We ran rev-vdW-DF2 on a sheet of O1-cobalt(IV) oxide (thickness of 4 layers) and found that its total magnetic moment per atom is 0.26 Bohr magnetons per atom.
We ran PBEsol on a (11-20)-oriented C1 Ge1 Si2 surface (P3m1, no. 156) (slab thickness = 3.4 Å) and found that its nearest-neighbor distance averaged over all atoms is 1.983 angstrom, its vertical distance between the film's topmost and bottommost nuclei is 2.866 angstrom and its minimum nearest-neighbour distance is 1.756 angstrom.
When the (11-20) surface of LiCl (P63mc) (11.8 Å film) is calculated with HSE06+D3(BJ), the electron affinity is 1.43 eV.
We ran optB88-vdW on Cl substituting for S (site 3 of 3) in TaWS3Te (P3m1) (8.33% Cl) and found that its DOS within ~0.4 eV of E_F is 0.301 states/eV per atom.
When a (110)-oriented niobium iron antimonide half-Heusler surface (slab thickness = 4.2 Å) is calculated with PBE (remark: doubtful), the E_vac − E_F is 4.16 eV.
When the (11-20) surface of GaAlAs2 (P3m1) (8.0 Å film) is calculated with PBEsol, the ionization potential is 5.39 eV.
When rhombohedral BiI3 (R-3) is calculated with r²SCAN+D3(BJ), the hole eff. mass (directional harmonic avg.) is 1.277 m_0.
When a (010)-oriented Co1 Ni3 Pd2 surface (Amm2, no. 38) (slab thickness = 5.6 Å) is calculated with PBE, the DOS within ~0.2 eV of E_F is 1.490 states/eV per atom, the spin polarisation of the electronic states near the Fermi level is -78.75 % and the highest spin moment of any atom is 2.038 Bohr magnetons.
When a sheet of arsenious sulfide (P-1, no. 2) (thickness of 2 layers) is calculated with HSE06@PBE, the calculated direct band gap is 2.940 eV. In the lab, bulk As2S3 (phase not stated) shows a smallest direct gap of 2.9 eV (single crystal, 10 K, strong direct-transition edge, optical absorption).
We ran PBE0@PBE on a (001)-oriented α-cristobalite silicon(IV) oxide surface (slab thickness = 8.9 Å) and found that its ionization potential is 9.81 eV. Measurements on SiO2 (amorphous) find an ionisation energy of 9.4 eV.
When S1 Se1 Zr1 (P3m1, no. 156) is calculated with PBE+D3(BJ), the effective mass of electrons is 0.52 m_0.
When aluminium nitride (Fm-3m, no. 225) is calculated with r²SCAN, the calculated energy band gap is 5.56 eV. Experimentally, AlN (2H, P63mc) has a band gap of 6.2 eV (direct).
When a sheet of α-tin(II) oxide (thickness of 3 layers) is calculated with PBE+D3(BJ), the cleavage energy is 0.57 J m-2.
When a neutral selenium-site vacancy (V_Se) (site 3 of 3) in Cd6 Se5 Te1 (R3, no. 146) (simulation box of 24 atoms) is calculated with HSE06@PBE, the calculated largest energy gap near the Fermi level is 1.716 eV and the calculated HOMO-LUMO gap is 1.716 eV.
When a neutral chlorine-site vacancy (V_Cl) (6-fold site) in Suzuki-type Li6MgCl8 (Fm-3m, no. 225) (supercell size: 30 atoms, reference: pure elements) is calculated with PBEsol, the E_form is 4.63 eV.
When BaSr3O2I4 (Cm) is calculated with PBE, the calculated energy band gap is 3.30 eV.
We ran LDA on a sheet of Hf4 S3 Se1 Te4 and found that its DOS within ~0.4 eV of E_F is 0.163 states/eV per atom.
We ran PBE on Cu1 Mg1 Ni1 Y2 (Cmmm, no. 65) and found that its cell volume per atom is 21.1 Å3/atom.
When Ag1 Cu4 Sm1 (F-43m, no. 216) is calculated with PBEsol (remark: not the ground state), the highest spin moment of any atom is 5.464 Bohr magnetons.
We ran PBEsol on a (110)-oriented Al1 Cu1 Ta2 surface (Pmmm, no. 47) (slab thickness = 4.6 Å) and found that its E_vac − E_F is 4.78 eV.
When CoNiSi2 (Pmn21) is calculated with PW91, the calculated energy band gap is 0.00 eV.
We ran TPSS on a neutral S vacancy (site 2 of 2) in KS (P-62m) (36-atom cell) and found that its calculated largest energy gap near the Fermi level is 1.912 eV and its calculated HOMO-LUMO gap is 1.912 eV.
We ran PBE+D3(BJ) on a sheet of Bi1 Sb2 Sc1 Se3 Te3 (Pm, no. 6) (thickness of 2 layers) (remark: doubtful) and found that its ionization potential is 5.49 eV.
When a sheet of S4 Se2 Sn3 (Cm, no. 8) (thickness of 2 layers) is calculated with PBE+D3(BJ), the nearest-neighbor distance averaged over all atoms is 2.614 angstrom, the out-of-plane distance between the outermost atoms is 9.031 angstrom and the average layer-to-layer distance is 5.907 angstrom.
When monoclinic HfO2 (P21/c) is calculated with PET-MAD-S 1.6 (machine-learned potential), the cell volume per atom is 11.6 Å3/atom. Experimentally, it has a volume of 11.53 Å³/atom (diffraction).
We ran PBE+D3(BJ) on the (010) surface of InAlGa2P4 (Cm) (5.9 Å film) and found that its electron affinity is 4.47 eV.
We ran PW91 on copper dialuminide (P-3m1, no. 164) and found that its DOS within ~0.4 eV of E_F is 0.250 states/eV per atom.
We ran PBE on Cd2PCl (R3m) (remark: doubtful: the k-points may have missed a band edge, or a crossing of bands) and found that its calculated largest energy gap near the Fermi level is 0.617 eV.
We ran r²SCAN on a neutral Si vacancy (site 2 of 4) in TiTaSi4 (Amm2) (30-atom cell) and found that its mean radial shift ⟨Δr⟩ of the defect's first neighbours (negative if inward) is -0.059 angstrom and its largest displacement of a host atom is 0.279 angstrom.
We ran LDA on a neutral phosphorus-site vacancy (V_P) (next to 1 Al, 1 Ga and 2 In) in Al1 As1 Ga1 In2 P3 (Amm2, no. 38) (supercell size: 32 atoms, reference: pure elements) (remark: doubtful: it includes the strain energy of another functional's geometry) and found that its E_form is 3.03 eV.
We ran PBEsol on a (0001) film of Y (about 11 Å thick, with Zr for the outermost Y) and found that its calculated energy band gap is 0.00 eV.
When a (11-20)-oriented ordered Mg0.5Zn0.5Te surface (R3m, no. 160) (slab thickness = 6.6 Å) is calculated with HSE06@PBE, the calculated energy band gap is 2.67 eV.